cubic zirconium tungstate (space group P2_13) by r2SCANh -> calculated band-gap energy 5.05 eV; vs measured: optical gap 4.0 eV (at an unstated temperature)